DFT-r2SCAN run on cubic tungsten trioxide, Cu replacing W (CuW), x_Cu = 6.25% finished: calculated gap between the highest occupied and lowest unoccupied levels = 0.000 eV
rVV10 run on LuH2Br (R-3m) finished: heat of formation = -1.15 eV/atom
HSE06+D3(BJ) run on Ti3VTe8 (R-3m), two-dimensional structure, N = 2 layers finished: electron work function = 5.25 eV
r2SCAN+SOC run on ScRuSi (P-62m) (remark: doubtful: it includes the strain energy of another functional's geometry) finished: heat of formation = -0.98 eV/atom
DFT-PBEsol run on Mn2AgAl3 (P4/mmm), (101) surface, 10.7 Å film finished: DOS near E_F (about ±0.2 eV) = 0.572 states/eV per atom, spin polarisation of the electronic states near the Fermi level = -20.18 %, largest local magnetic moment (spin contribution) = 3.191 μB
DFT-r2SCAN run on MgCd2Se3 (Cm) finished: lattice constant a = 22.30 Å, b lattice parameter = 4.297 Å, c lattice constant = 7.430 Å
HISS run on La2GaN3 (C2/c), (001) surface, 5.9 Å film finished: conduction band minimum below the vacuum level = 1.88 eV
DFT (LDA) run on Zr5FePt2 (Pbam), (100) surface, 10.7 Å film finished: electron work function = 2.77 eV
DFT-PBEsol run on ordered Bi3CuSi0.5Ge0.5Se7 (P3) finished: electron effective mass = 0.28 m0
DFT-HSE06 run on GaO (gallium monoxide) (Immm), (010)-oriented surface, 7.9 Å thick film finished: surface energy γ = 0.49 J m-2
HISS run on ordered SnS1.2Se0.8 (C2/m), two-dimensional structure, 1-layer-thick film finished: calculated VBM–CBM gap = 2.07 eV; vs observed: bulk SnS1.2Se0.8 (alloy, P-3m1): band gap 1.71 eV (300 K, piezoreflectance)
DFT (LDA) run on TiMo3Se2Te6 (P3m1) finished: DOS near E_F (about ±0.4 eV) = 0.280 states/eV per atom
DFT-r2SCAN run on Sc4Ru2GaSn (R-3m), Cd replacing Ga (CdGa), substitution level 1/4 finished: substitution energy E_sub = 0.88 eV
DFT-r2SCAN run on Co4Pt5Cu (Cm) finished: DOS near E_F (about ±0.4 eV) = 0.848 states/eV per atom, spin polarisation of the electronic states near the Fermi level = -52.56 %, largest local magnetic moment (spin contribution) = 2.181 μB
DFT-r2SCAN run on Ga4Al4P7As (R3m) finished: calculated width of the largest electronic gap close to E_F = 1.426 eV, calculated gap between the highest occupied and lowest unoccupied levels = 1.426 eV
r2SCAN+D3(BJ) run on ScPd6Ga2 (C2/m), (100)-oriented surface, 7.6 Å thick film finished: electron work function = 4.76 eV